Task: estimate the r2SCAN+DMFT at 600 K with a fixed double counting result for monoclinic Co-Bi compound CoBi3 (P21/c).
Answer: magnetic ions' share of the states at the poorer edge of the gap by DMFT, taken as 0 if there is no gap or a wide band sets it 0.00 %

Task: estimate the r²SCAN result for InGaS3 (Cc).
Answer: magnetic moment 0.00 μB/atom

Q: What does r2SCAN+rVV10 give for triclinic AuCuO4Se (P-1)?
A: The theoretical band gap is 1.11 eV.

Q: What does r²SCAN give for triclinic AlGe3MoN5 (P-1)?
A: The density is 5.52 g/cm³, the energy above competing phases is 26 meV/atom, the cohesive energy is 4.99 eV/atom and the states at Fermi level is 0.05 per eV per atom.

Task: estimate the r²SCAN result for tetragonal LaCoGe (lanthanum cobalt germanide) (P4/nmm).
Answer: density 7.09 g/cm³, energy above competing phases 35 meV/atom, cohesive energy 4.78 eV/atom and states at Fermi level 0.35 per eV per atom

Task: estimate the vdW-DF3-opt2 result for rhombohedral Sb2Te3 (R-3m).
Answer: density 6.39 g/cm³, energy above competing phases -30 meV/atom and states at Fermi level 0.00 per eV per atom
As measured, Sb2Te3 (R-3m) has a density of 6.5 g/cm³ (300 K).

Q: What does r²SCAN give for tetragonal Mn2GaSi (manganese gallium silicide) (P4/mmm)?
A: The density is 6.61 g/cm³, the energy above competing phases is 97 meV/atom, the cohesive energy is 3.70 eV/atom and the states at Fermi level is 0.53 per eV per atom.

Task: estimate the PBEsol result for monoclinic GeO2Ti2 (C2/m).
Answer: formation energy -2.15 eV/atom

Task: estimate the r2SCAN+U result for triclinic InAl2TiO6 (indium aluminum titanium oxide) (P-1).
Answer: density 4.51 g/cm³ and energy above competing phases 30 meV/atom

Q: What does HSE06 give for orthorhombic LiN3Si2 (Cmc21)?
A: The theoretical least direct gap is 6.99 eV, the density is 3.01 g/cm³ and the energy above competing phases is -106 meV/atom.

Q: What does r2SCAN+rVV10 give for orthorhombic Ni2GaAlS5 (nickel gallium aluminum sulfide) (Pmma)?
A: The formation energy is -0.80 eV/atom.

Q: What does r2SCAN+rVV10 give for pyrite-type RuTe2 (spin-restricted)?
A: The volume is 22.0 Å³/atom.
Experiment gives RuTe2 (Pa-3) a volume of 21.75 Å³/atom (diffraction).

Task: estimate the r2SCAN+rVV10 result for LaNbV2Se5 (P4/nbm).
Answer: theoretical band gap 0.00 eV

Q: What does r²SCAN give for the (100) surface plane of tetragonal LaCo4B4 (lanthanum cobalt boride) (P42/n) (spin-restricted)?
A: The surface energy is 1.77 J/m2.

Q: What does r²SCAN give for Be2InSi2N5 (Pna21)?
A: The formation energy is -1.03 eV/atom.

Q: What does r2SCAN+rVV10 give for YMg2O2(PO4) (C2/c)?
A: The density is 3.67 g/cm³ and the cohesive energy is 6.00 eV/atom.

Q: What does r2SCAN+rVV10 give for orthorhombic Sc2SeTe2 (Fdd2)?
A: The volume is 27.8 Å³/atom.

Task: estimate the r²SCAN result for orthorhombic Mn-Ir-Al compound Mn4IrAl (Amm2).
Answer: largest atomic moment 3.70 μB, magnetisation 0.00 T, size of the spin polarisation at Fermi level 0.00 % and lead of parallel spins over the best other order -204 meV per magnetic atom

Q: What does r²SCAN give for BeTl2GeSb4 (I-4)?
A: The shear modulus is 26 GPa and the Young's modulus is 66 GPa.

Task: estimate the PBEsol result for the (001) surface plane of tetragonal Ti-Co-Pd compound TiCoPd2 (P4mm).
Answer: surface energy 2.08 J/m2

Q: What does r²SCAN give for BeAl2SiN4 (Pmn21)?
A: The magnetic moment is 0.00 μB/atom.

Q: What does r²SCAN give for MnNi4Be2Ga (P4/mmm)?
A: The formation energy is -0.37 eV/atom.

Q: What does r2SCAN+U+rVV10 give for crednerite CuMnO2?
A: The largest atomic moment is 3.34 μB, the magnetisation is 0.00 T and the lead of parallel spins over the best other order is -32.4 meV per magnetic atom.
Experimentally, it has an ordered moment of 3.03 μB (for Mn, 4 K, neutron powder diffraction).

Q: What does diffusion Monte Carlo on cohesion (with LDA's fixed nodes, against r2SCAN+rVV10) give for TeO2 (P212121)?
A: The correction by diffusion Monte Carlo to the cohesive energy is -0.37 eV per atom.

Task: estimate the r2SCAN+U result for ZnNi4O8 (R-3m).
Answer: formation energy -0.95 eV/atom

Q: What does r²SCAN give for tetragonal Ti-Pt-Cu compound TiPtCu2 (I4/mmm)?
A: The volume is 13.6 Å³/atom.

Q: What does r2SCAN+U give for orthorhombic Co2InAlO6 (cobalt indium aluminum oxide) (Fdd2)?
A: The density is 5.78 g/cm³ and the energy above competing phases is 145 meV/atom.

Task: estimate the r²SCAN result for CoAlB (C2/m).
Answer: theoretical band gap 0.00 eV

Q: What does r2SCAN+U give for DyNiPtO4 (Pnma) (remark: 4f levels left out)?
A: The theoretical band gap is 0.68 eV.

Q: What does r2SCAN+rVV10 give for rhombohedral Al2Be9C7Si (R3m)?
A: The formation energy is -0.23 eV/atom.

Q: What does r2SCAN+DMFT at 600 K give for rhombohedral CoTcO3 (cobalt technetium oxide) (R-3) (double counting: following, kelvin: 600)?
A: The magnetic ions' share of the states at the poorer edge of the gap by DMFT, taken as 0 if there is no gap or a wide band sets it is 59 %.

Q: What does HSE06 give for rhombohedral Ti2MoCrB8 (titanium molybdenum chromium boride) (R3m)?
A: The theoretical band gap is 0.00 eV.